Computed values

In3GaAl4As8 (Cm), Pb substituting for In (site 3 of 3), 1 in 6
functional: r2SCAN meta-GGA
calculated widest DOS gap near the Fermi level E$_{F}$: 0.304 eV
calculated energy gap between occupied and unoccupied states: 0.000 eV

gallium(II) sulfide (GaS) (R$\bar{3}$m), Ti dopant on a Ga site, Ti doping level: 7.14%
functional: rVV10
remark: doubtful
calculated widest DOS gap near the Fermi level E$_{F}$: 0.548 eV
experiment: GaS (3-layer polytype, R-3m): band gap = 2.55 eV (film, room-temperature photoluminescence)

K2 N4 Ti1 W1 (I$\bar{4}$)
functional: r2SCAN meta-GGA
calculated widest DOS gap near the Fermi level E$_{F}$: 2.277 eV
calculated energy gap between occupied and unoccupied states: 2.277 eV

Mg2 O4 Pd1 (Imma), neutral O monovacancy (next to 3 Mg and 1 Pd), cell size N$_{atoms}$ = 56
functional: HSE06 hybrid DFT
remark: doubtful
calculated widest DOS gap near the Fermi level E$_{F}$: 1.064 eV

Ga1 In2 S1 Se2 (P3m1)
functional: HSE06+D3(BJ)
calculated widest DOS gap near the Fermi level E$_{F}$: 0.955 eV
calculated energy gap between occupied and unoccupied states: 0.955 eV

La3 O6 Sc1 (R$\bar{3}$)
functional: HSE06 hybrid DFT
calculated widest DOS gap near the Fermi level E$_{F}$: 5.639 eV
calculated energy gap between occupied and unoccupied states: 5.639 eV

Mg1 S1 Se5 Zn5 (Pm), neutral Mg-on-Zn antisite (site 4 of 5), cell size N$_{atoms}$ = 24
functional: HSE06 hybrid DFT
calculated widest DOS gap near the Fermi level E$_{F}$: 2.655 eV
calculated energy gap between occupied and unoccupied states: 2.655 eV

Co4 Na1 O8 Y1 (F$\bar{4}$3m)
functional: HSEsol
calculated widest DOS gap near the Fermi level E$_{F}$: 3.987 eV
calculated energy gap between occupied and unoccupied states: 3.987 eV

Cl1 Fr2 H1 (R$\bar{3}$m), neutral interstitial Fr, cell size N$_{atoms}$ = 28
functional: HSE06 hybrid DFT
remark: doubtful: the k-mesh, or the interpolation on it, may be too coarse
calculated widest DOS gap near the Fermi level E$_{F}$: 3.361 eV

Ag2 Bi1 K4 Sb1 (Amm2), neutral Bi monovacancy, cell size N$_{atoms}$ = 32
functional: DD-PBE0
calculated widest DOS gap near the Fermi level E$_{F}$: 0.607 eV
largest on-site spin moment: 0.043 μ_B

Cs2InCl5 (P4/mmm), Se substituting for Cl (6-fold site), 1 in 20
functional: HSE06 hybrid DFT
calculated widest DOS gap near the Fermi level E$_{F}$: 1.867 eV
calculated energy gap between occupied and unoccupied states: 1.532 eV
net spin magnetic moment per cell: 1 μ_B
largest on-site spin moment: 0.531 μ_B

InGa5PAs5 (Pm), neutral Ga vacancy (site 2 of 5), 24-atom cell
functional: HSE06 hybrid DFT
calculated widest DOS gap near the Fermi level E$_{F}$: 0.947 eV
calculated energy gap between occupied and unoccupied states: 0.000 eV

Cd6 S1 Se2 Te3 (Pmm2)
functional: HSE12s
calculated widest DOS gap near the Fermi level E$_{F}$: 1.388 eV
calculated energy gap between occupied and unoccupied states: 1.388 eV

Ba2 Ge2 Mg1 O7 (P$\bar{4}$2$_{1}$m), B dopant on a Ge site, site fraction 1/4
functional: r2SCAN meta-GGA
calculated widest DOS gap near the Fermi level E$_{F}$: 3.138 eV
calculated energy gap between occupied and unoccupied states: 0.834 eV

Ga2 Ge1 O5 (Pnnm)
functional: HSE06 hybrid DFT
calculated widest DOS gap near the Fermi level E$_{F}$: 4.477 eV
calculated energy gap between occupied and unoccupied states: 4.477 eV

Cd1 Mg1 O4 Zn2 (Cmmm), neutral O monovacancy (next to 1 Cd, 1 Mg and 4 Zn), cell size N$_{atoms}$ = 32
functional: AK13
calculated widest DOS gap near the Fermi level E$_{F}$: 1.673 eV
calculated energy gap between occupied and unoccupied states: 1.673 eV